Computed values

Within LDA, a neutral vacant germanium site (site 7 of 9) in ordered Ge₀.₉Si₀.₁ (Cm, No. 8) (30 atoms/cell) is found to have a mean outward shift of the defect site's first shell of neighbours of -0.386 Å and a largest shift of a host atom of 0.512 Å.
Within PBEsol, the (010) surface of In₂GaAs₂Sb (Cm, No. 8) (8.6 Å thin film) is found to have an electron affinity of 3.88 eV.
Within PBE, the (010) surface of Bi₃SbSeTe₅ (Cm, No. 8) (4.3 Å thin film) is found to have a mean distance to the nearest neighbour of 2.799 Å, a distance between the film's outermost nuclei of 4.733 Å and a shortest distance between two atoms of 2.575 Å.
Within PBEsol, the (010) surface of ordered Cd₀.₇₅Zn₀.₂₅S₀.₂₅Se₀.₇₅ (Cm, No. 8) (4.2 Å thin film) is found to have an ionization energy of 5.98 eV.
As measured, bulk MgWO4 (wolframite, monoclinic, P2/c) has a band gap of 4.06 eV. Within HSE06, the (010) surface of monoclinic MgWO₄ (5.8 Å thin film) is found to have a calculated smallest direct gap of 5.416 eV.
Experiment gives bulk InSe (rhombohedral, R3m) a smallest direct gap of 1.35 eV. An isolated sheet of 3R-InSe (1L nanosheet) was studied in PBE+D3, where its calculated smallest direct gap equals 1.558 eV.
Experiment gives CdIn2Te4 (I-4) a band gap of 1.27 eV (optical absorption). defect chalcopyrite CdIn₂Te₄ (I4̄, No. 82) was studied in PBE0, where its calculated band gap equals 2.03 eV.
Rb₂SeBr₆ (I4/mmm, No. 139) was studied in HSEsol, where its calculated band gap equals 2.62 eV.
K₂ReICl₅ (I4mm, No. 107) was studied in PBE (remark: doubtful: the cell and its end members may not have kept one structure), where its energy of mixing from K2ReI6 and K2ReCl6 in the Fm-3m structure equals 15.63 meV/atom.
Zn3GaAlN4 (Cc) was studied in LDA, where its hole mass (harmonic mean over directions) equals 1.051 m_e.
ScAlSe₃ (P3m1, No. 156) was studied in r²SCAN+D3(BJ), where its formation energy equals -1.47 eV/atom.
Within PBE, the (112̄0) surface of ordered Ga₀.₅Al₀.₅Sb (P3m1, No. 156) (4.4 Å thin film) is found to have an electron affinity of 3.77 eV.